Simulation summary

With DFT-r2SCAN, we obtain for C36 NbZn2 in P63/mmc a shear modulus of 95 GPa and an elastic modulus (E) of 238 GPa.
With r²SCAN+rVV10, we obtain for BaSnF6 in #148 a shear modulus of 29 GPa and an elastic modulus (E) of 74 GPa.
Calculations on fayalite (Fe2SiO4) with r²SCAN+U yield a shear modulus of 45.9 GPa and an elastic modulus (E) of 124 GPa. In the lab, Fe2SiO4 (Pnma) shows a shear modulus of 50.8 GPa (fayalite, single crystal, 300 K, Hashin-Shtrikman average of single-crystal moduli, resonance) and a Young's modulus of 141 GPa (296 K, from the bulk modulus and Poisson's ratio measured by Chung).
Calculations on Ag2ZnSnS4 in I-42m with DFT-r2SCAN yield a shear modulus of 18 GPa and an elastic modulus (E) of 49 GPa.
With DFT-r2SCAN, we obtain for MnCo4Ge6 in I-42m a shear modulus of 73 GPa and an elastic modulus (E) of 187 GPa.
With r²SCAN+rVV10, we obtain for Pd4SnSi in Pmc21 a shear modulus of 34 GPa and an elastic modulus (E) of 95 GPa.
Calculations on BaAgTeF in P4/nmm with r²SCAN+rVV10 yield a shear modulus of 18 GPa and an elastic modulus (E) of 49 GPa.
With DFT-r2SCAN, we obtain for ordered Ge0.3125Si0.6875 in #1 a shear modulus of 65 GPa and an elastic modulus (E) of 158 GPa.